With non-SCC DFTB+LJ (tight binding), we obtain for h-boron nitride (space group P63/mmc, hexagonal) (uniaxially strained by -1.6% along [1-100]) a mean electron mass of 0.56 electron masses.

Calculations on PtNi7Ge7Si (space group Cm) with SevenNet-0 (machine-learned potential) yield a lowest optical phonon at the zone centre (negative if imaginary) of 42.08 cm⁻¹.

With LDA, we obtain for hexagonal GST225 (space group P-3m1, trigonal) ((0001)-plane biaxial strain: -1.6%) an energy relative to the unstrained cell of 4.019 meV/atom and a mean in-plane stress, positive in tension of -1.337 GPa.

With PBE, we obtain for Ge2HfV (space group R-3m, rhombohedral) (at the lattice parameters of HfTiGe2) a mean distance to the nearest neighbour of 2.618 Å and a mean distance from the V site to its 6 nearest neighbours of 2.576 Å.

With PBE+D3, we obtain for Ba3In2O3S3 (space group Imm2, orthorhombic) a volume of 23.8 Å³ per atom.

Calculations on ordered Ga1.5Al0.5BP3 (space group P-6m2, hexagonal) with r²SCAN+D3(BJ) yield a density of states within about 0.4 eV of the Fermi level of 0.311 states/eV per atom.

With LDA, we obtain for AgMo3 (space group Pm-3m, cubic) an elastic constant C44 of 167.7 GPa, a Poisson's ratio (Hill average) of 0.331, a longitudinal speed of sound in a polycrystal of 6.012 km/s, a transverse speed of sound in a polycrystal of 3.019 km/s and an elastic Debye temperature of 407.7 K.

Calculations on Mg2Cd3ZnTe6 (space group C222) (+1% uniaxial strain along [100], other dimensions held) with PET-OMAD-S (machine-learned potential) yield an energy relative to the unstrained cell of 0.504 meV/atom and a uniaxial stress, positive in tension of 0.496 GPa.

With PBE, we obtain for a 2D slab of Sb2Se2Te (both in-plane lattice constants changed by +1.5%) (remark: doubtful) an electron affinity of 5.07 eV.

Calculations on ordered Ge0.5Si0.5C (space group Pmm2, orthorhombic) with PBEsol yield a density of states within about 0.2 eV of the Fermi level of 0.258 states/eV per atom and a mean Fermi velocity of 7.633 10⁵ m/s.

In experiments on unstrained LaAlO3 (R-3c), the band gap is 5.6 eV (single crystal, optical measurement). With PBEsol, we obtain for cubic LaAlO3 (space group Pm-3m) (-1% biaxial strain in the (111) plane) a computed smallest direct gap of 3.495 eV.

Calculations on Al2N5Sc2Y (space group R3m, rhombohedral) with PBE yield a lattice constant a of 3.142 Å, a lattice constant c of 38.37 Å, a density of 4.598 g/cm³, a mean distance to the nearest neighbour of 2.197 Å, a shortest distance from Sc to its first shell of neighbours of 2.237 Å and a longest distance from Sc to its first shell of neighbours of 2.244 Å.

Calculations on AgO5SeV (space group Pbcm, orthorhombic) ((100)-plane biaxial strain: -0.75%) with MACE-MPA-0 (machine-learned potential) yield an energy relative to the unstrained cell of 0.601 meV/atom and a mean in-plane stress, positive in tension of -0.903 GPa.

Calculations on B2 TiZn (space group Pm-3m, cubic) with MACE-MPA-0 (machine-learned potential) yield a shear modulus (Hill average) of 53.95 GPa, a Young's modulus (Hill average) of 138.6 GPa, an elastic constant C11 of 131.6 GPa, an elastic constant C12 of 95.08 GPa, an elastic constant C44 of 107.1 GPa and a Poisson's ratio (Hill average) of 0.285.

Calculations on CuSiZn (space group P-62m, hexagonal) with SevenNet-0 (machine-learned potential) yield an elastic constant C44 of 3.45 GPa and a Poisson's ratio (Hill average) of 0.467.

Measurements on CdSe (P63mc) find a volume of 28.05 Å³/atom (diffraction). Calculations on B1 cadmium(II) selenide with PBEsol (remark: doubtful) yield a volume of 22.2 Å³ per atom.

Experimentally, CuTi (P4/nmm) at ambient pressure has a volume of 14.22 Å³/atom (diffraction). With PBE, we obtain for gamma-CuTi (at 8 GPa) a volume of 13.7 Å³ per atom.

Calculations on AlBNAs (space group P-6m2) with PBE0@PBE yield a computed smallest direct gap of 1.557 eV.

With PET-OMat-S (machine-learned potential), we obtain for ZrSi3CGe3 (space group Pmm2) a volume of 20.1 Å³ per atom.

Calculations on SrAl2PbO6 (space group R32) with PBE yield a volume of 11.0 Å³ per atom.

Calculations on ordered Cd0.375Zn0.625S (space group P3m1, trigonal) with PET-MAD-S 1.6 (machine-learned potential) yield an elastic constant C44 of 18.97 GPa.

Calculations on Pt3RuSi4Zr4 (space group Pm, monoclinic) with SevenNet-l3i5 (machine-learned potential) yield a volume of 16.6 Å³ per atom.

Calculations on Mo2N3W (space group P-3m1, trigonal) with SevenNet-0 (machine-learned potential) yield a lowest optical phonon at the zone centre (negative if imaginary) of 51.09 cm⁻¹.

With r2SCAN, we obtain for N3SiZr2 (space group P-3m1, trigonal) a volume of 10.6 Å³ per atom.